Calculated properties

formula  symmetry  case  functional  result  lab value
GaCo11  P4/mmm  -  DFT-r2SCAN  volume 11.1 Å³/atom  -
Al5Si4C4N5  P3m1  -  r2SCAN+rVV10  volume 10.4 Å³/atom  -
gadolinium tantalate  P2/c  -  DFT-HSE06  volume 12.7 Å³/atom  volume = 12.61 Å³/atom (diffraction)
CaPd4Al  P4/mmm  -  r2SCAN, harmonic  lowest optical phonon frequency ω_opt(Γ) in r2SCAN (< 0 if imaginary) 65 cm^-1; maximum Γ-point phonon frequency ω_max (r²SCAN, no non-analytic term correction) 339 cm^-1; lowest phonon frequency at cell-doubling wave vectors from r2SCAN (negative values denote imaginary modes) 37 cm^-1; softest unstable phonon frequency calculated with the r2SCAN functional (negative, or 0 if there is none) 0 cm^-1; maximum phonon frequency (r2SCAN) 372 cm^-1; mode-averaged phonon frequency ω_avg from the r2SCAN meta-GGA 160 cm^-1  -
GaInAs2  Pna2_1  neutral Ga vacancy (V(Ga))  r2SCAN+rVV10  change in total supercell magnetisation on introducing a vacancy 0.00 μB  -
iron diselenide  P2_1/c  -  DFT-HSE06  calculated VBM–CBM gap 1.76 eV  FeSe2 (Pnnm): band gap = 0.9 eV
GaYO3  Pnma  -  r2SCAN+rVV10  E_form -3.04 eV/atom  -
Ru3Ba2Ge3  P6_3/mcm  -  r2SCAN+rVV10  density ρ 6.28 g/cm³; formation energy with respect to competing phases 575 meV per atom; energy of cohesion 4.54 eV/atom; N(EF) 0.61 per eV per atom  -
Al8ZnPt5Ni5Ti  I-4  -  DFT-r2SCAN  volume 13.3 Å³/atom  -
OsW5NbTa2  C2/m  (11-2) face  DFT-r2SCAN  surface energy γ 3.15 J/m^2  -
CoNiSiO4  Imma  -  r2SCAN+U  density ρ 5.23 g/cm³; formation energy with respect to competing phases 14 meV per atom  -
Hf3BiSi3BO16  P-4m2  (100) face  HSE06, as a correction to r2SCAN+rVV10  ionisation energy calculated with HSE06 8.76 eV; EA (HSE06, most stable surface) 6.69 eV  -
Li7Cu(SO4)4·4H2O  P1  -  DFT-r2SCAN  volume 10.3 Å³/atom  -
Gd7HfV7SiO32  I222  -  DFT-HSE06  E_form -3.11 eV/atom  -
NiFe3Zr2  R-3m  (02-21) face  DFT-r2SCAN  work function φ 3.95 eV  -
TlGeTa2Te2  P63/mmc  -  r2SCAN+rVV10  density ρ 9.98 g/cm³; energy of cohesion 4.88 eV/atom; N(EF) 0.509 per eV per atom  -